First-principles data

Crystal, Symmetry, Case, lab value, Theory, Remark, Magnetization M [Bohr magnetons per atom]
TaFeSrBaO6, "F-43m, cubic", -, -, LDA, not the ground state, 0.46
AlB2-type manganese diboride, -, -, saturation moment per atom 0.0633 μB (AlB2 type), PBEsol, -, 0.00
Al3Rh2Mn, "P4/mmm, tetragonal", "biaxial ε∥ = -1.5%, (001) plane", -, HSE06, -, 0.51
Al4Co5Ge, "P4/mmm, tetragonal", "ε_[001] = +1%, uniaxial", -, r²SCAN, -, 0.16
MoYO4, "C2/c, monoclinic", -, -, r²SCAN, -, 0.17
Sr2CrTaO6, I4/m, -, -, r²SCAN, not the ground state, 0.30
L21 AlCo2Mn, -, -, saturation moment per atom 1 μB, LDA, -, 1.01
FeAlSr6O2, "Fm-3m, cubic", -, -, r²SCAN, -, 0.10
Mn3HgS2Te2, "Cm, monoclinic", -, -, HISS, -, 0.00
ZnRuCa2O6, "I4/m, tetragonal", fixed Sr2RuZnO6 cell, -, optB86b-vdW, -, 0.20
Ag4PdRh, "Pmmm, orthorhombic", -, -, optB86b-vdW, -, 0.09
Au2Cr, "P63/mmc, hexagonal", -, -, HSE06, not the ground state, 1.51
Al3Mo2Mn, "Cmmm, orthorhombic", -, -, MS1, not the ground state, 0.00
Mn2CoSn, F-43m, -, "saturation moment per atom 0.745 μB (polycrystal, 5 K, SQUID)", r²SCAN, -, 2.25
ZnMnSr2O2S2, "Cm, monoclinic", -, -, HLE17, -, 0.00
triiron silicide, "Fm-3m, cubic", "ε_[110] = -1.2%, uniaxial", "unstrained Fe3Si (D0_3, Fm-3m): saturation moment per atom 1.15 μB (polycrystal, 300 K, MPMS magnetometry)", r²SCAN, -, 1.66